Compound  Space group  System  Functional  Result  measured
B5H3O11Sr2  C2  F at the O position (F_{O}) (site 6 of 6), site fraction 1/22  r2SCAN+rVV10  total magnetization of the cell 1 μ_B  -
OPrSbZn  P4/nmm  -  PBEsol  unit cell dimension a 4.080 angstrom; c 9.454 angstrom  a = 4.188 Å (293 K, Guinier powder X-ray diffraction)
MgCu3Ga2  P63/mmc  (10-10) surface, 7.2 Å film  r2SCAN  mean NN distance 2.490 angstrom; film thickness measured between the outermost atomic centers 5.870 angstrom; separation of the closest pair of atoms 2.428 angstrom  -
In3GaP3Sb  Amm2  (010) surface, 20.9 Å film  r2SCAN  CBM depth below vacuum 4.2 eV  -
GaRuSr(101) surface  P4/nmm  thickness t = 15.1 Å  HSE06  DOS within ~0.2 eV of EF 0.345 states/eV per atom  -
Fe6GaGe  P-6m2  -  MS-PBEl  magnetic moment per atom 1.6 μB/atom  -
Ag2Al2Ba  P4/nmm  -  PBEsol  elastic constant C33 66.36 GPa; elastic constant C44 19.52 GPa; Poisson's ratio from the Hill-averaged bulk and shear moduli 0.384; polycrystalline longitudinal elastic wave velocity vl 3.628 km s⁻¹; polycrystalline shear wave velocity 1.577 km s⁻¹; Debye temperature derived from elastic moduli 186.9 K  -
AsGaHf4N2  P-6m2  neutral native Hf interstitial (Hf_{i}), 32-atom host supercell  PBEsol  largest displacement of a host atom 1.901 angstrom  -
Al2BiSb(110) surface  I-42d  thickness t = 13.3 Å  HSE06  CBM depth below vacuum 3.9 eV  -
MnPdNiGa  I-4m2  Si substituting for Ga, 12.5% Si  PBEsol  DOS within ~0.4 eV of EF 0.498 states/eV per atom; spin polarization around the Fermi energy -16.78 %; total magnetization of the cell 32.7 μ_B; maximum local spin moment 3.545 μ_B  -
Cd3AsCl2Br  Pm  neutral Br vacancy, 28-atom cell, from the pure elements  PBEsol  defect formation energy 3.1 eV  -
AgAuCl6Fr2(100) surface  I4/mmm  thickness t = 7.2 Å  r2SCAN  E_vac − E_VBM 6.5 eV  -